{"compound": "Pd4Se3S5", "space_group": "R3, no. 146", "system": "-0.8% biaxial strain in the (0001) plane", "method": "DFT (r2SCAN)", "lattice parameter along the a axis [Å]": 8.506, "c-axis length [Å]": 10.52, "calculated density [g/cm^3]": 6.221, "mean nearest-neighbour distance [Å]": 2.274, "min. Se–1NN distance [Å]": 2.208, "maximum distance from Se to its first-shell neighbors [Å]": 2.208}
{"compound": "wurtzite InSb", "space_group": "P63mc", "system": "+2% biaxial strain in the (0001) plane, other dimensions held", "expt.": "unstrained InSb (F-43m): band gap = 0.16 eV", "method": "AM05", "computed energy band gap [eV]": 0.00}
{"compound": "rhombohedral BaTiO3", "space_group": "R3m", "system": "+1% biaxial strain in the (0001) plane", "expt.": "unstrained BaTiO3 (R3m): volume = 12.85 Å³/atom (diffraction)", "method": "DFT (PBE)", "average volume per atom [A^3/atom]": 13.8}
{"compound": "ReMoSTe3", "space_group": "P3m1, no. 156", "method": "rVV10", "average volume per atom [A^3/atom]": 24.1}
{"compound": "B1 InN", "method": "LAK", "modulus of rigidity (Hill average) [GPa]": 102.6, "Hill Young's modulus EH [GPa]": 256.6, "elastic stiffness constant C11 [GPa]": 270.6, "elastic stiffness constant C12 [GPa]": 121.8, "elastic stiffness constant C44 [GPa]": 127.2}
{"compound": "CuAlTe2", "system": "isolated sheet, +6% uniaxial strain in its plane, at right angles to a shortest lattice vector", "method": "GLLB-SC", "computed energy band gap [eV]": 1.43}
{"compound": "GaAlN2", "space_group": "Cm", "method": "r2SCAN+D3(BJ)", "conduction-band effective mass [m₀]": 0.26}
{"compound": "LiHNb2O6", "space_group": "R3, no. 146", "method": "WC", "remark": "doubtful: the k-points may have missed a band edge, or a crossing of bands", "conduction-band effective mass [m₀]": 1.77}
{"compound": "TaSi3C2Ge2", "space_group": "P3m1, no. 156", "system": "at 4 GPa", "method": "DFT (PBE)", "electronic DOS in a window of about ±0.2 eV centered on the Fermi energy [states/eV per atom]": 0.238}
{"compound": "Sn2GeSi", "space_group": "R3m, no. 160", "system": "-3% uniaxial strain along [0001], other dimensions held", "method": "DFT (LDA)", "mean nearest-neighbour distance [Å]": 2.529, "min. Ge–1NN distance [Å]": 2.506, "maximum distance from Ge to its first-shell neighbors [Å]": 2.578}
{"compound": "Ni3Cd3Te4", "space_group": "Pm, no. 6", "method": "DFT (LDA)", "remark": "doubtful: it includes the strain energy of another functional's geometry", "formation energy [eV per atom]": -0.03}
{"compound": "SnSSe", "system": "isolated sheet", "method": "DFT (LDA)", "computed Eg^dir [eV]": 0.985}